Calculated properties

BLYP run on cubic ytterbium in No. 225 finished: average volume per atom = 37.3 Å³ per atom; vs observed: Yb (P63/mmc): volume = 41.63 Å³/atom (diffraction)
DFT (PBE) run on β-selenium tetrachloride (remark: it relaxed far from the starting structure) finished: average volume per atom = 36.3 Å³ per atom; vs observed: volume = 27.18 Å³/atom (diffraction)
DFT-LDA run on monoclinic aluminum iodide in No. 14 finished: average volume per atom = 37.3 Å³ per atom; vs observed: volume = 41.17 Å³/atom (diffraction)
PET-MAD (a learned potential that was trained on r²SCAN), at its own relaxed structure and not DFT's run on RhSi in P21/c finished: average volume per atom = 13.3 Å³ per atom; vs observed: volume = 13.04 Å³/atom (diffraction)
vdW-DF2 run on orthorhombic Re2P in No. 62 finished: average volume per atom = 15.0 Å³ per atom; vs observed: volume = 13.62 Å³/atom (diffraction)
optB88-vdW run on orthorhombic magnesium tetraboride in No. 62 finished: average volume per atom = 8.9 Å³ per atom; vs observed: volume = 9.04 Å³/atom (diffraction)
B3LYP run on Ca3ZrSi2O9 in P21/c finished: average volume per atom = 13.4 Å³ per atom; vs observed: volume = 13.05 Å³/atom (diffraction)
r²SCAN+rVV10 run on orthorhombic cobalt monoboride in No. 62 finished: average volume per atom = 7.5 Å³ per atom; vs observed: volume = 7.86 Å³/atom (diffraction)